Computed values

InGaSb2 (P3m1) (at 3 GPa) was studied in PBE (remark: without LO-TO splitting), where its maximum zone-center phonon frequency (no LO-TO splitting) equals 229 cm-1.

Within rVV10, Ge2SSe (Pmn21) (remark: without LO-TO splitting) is found to have a maximum zone-center phonon frequency (no LO-TO splitting) of 285 cm-1.

Within MACE-MPA-0 (machine-learned potential), SrNdZnTaO6 (F-43m) (remark: not the ground state; without LO-TO splitting) is found to have a maximum zone-center phonon frequency (no LO-TO splitting) of 838 cm-1.

ZrPdS4 (P2/m) was studied in rVV10 (remark: without LO-TO splitting), where its maximum zone-center phonon frequency (no LO-TO splitting) equals 321 cm-1.

Within LDA, delta′-LiAl3 (Pm-3m) (-0.75% uniaxial strain along [111]) (remark: without LO-TO splitting) is found to have a maximum zone-center phonon frequency (no LO-TO splitting) of 388 cm-1.

B2 NiAl (Pm-3m) (+1.6% biaxial strain in the (111) plane) was studied in PBE (remark: without LO-TO splitting), where its maximum zone-center phonon frequency (no LO-TO splitting) equals 303 cm-1.

Within SevenNet-l3i5 (machine-learned potential), Sr2HfSnO6 (I4/m) (remark: without LO-TO splitting) is found to have a maximum zone-center phonon frequency (no LO-TO splitting) of 775 cm-1.

Within PBEsol, NbSiC2 (P3m1) (remark: without LO-TO splitting) is found to have a maximum zone-center phonon frequency (no LO-TO splitting) of 715 cm-1.

When CsO (Immm) at ambient pressure is measured, the highest zone-centre phonon is 742.5 cm⁻¹ (powder, Raman). CsO (Immm) (at 1 GPa) was studied in LDA (remark: without LO-TO splitting), where its maximum zone-center phonon frequency (no LO-TO splitting) equals 863 cm-1.

Al2PAs (Cm) was studied in PBEsol (remark: without LO-TO splitting), where its maximum zone-center phonon frequency (no LO-TO splitting) equals 428 cm-1.

HfZrC2 (P4/mmm) (-2.4% uniaxial strain along [001]) was studied in PET-MAD-S 1.6 (machine-learned potential) (remark: without LO-TO splitting), where its maximum zone-center phonon frequency (no LO-TO splitting) equals 582 cm-1.

Cs2PdF6 (Fm-3m) was studied in PBEsol (remark: without LO-TO splitting), where its maximum zone-center phonon frequency (no LO-TO splitting) equals 582 cm-1.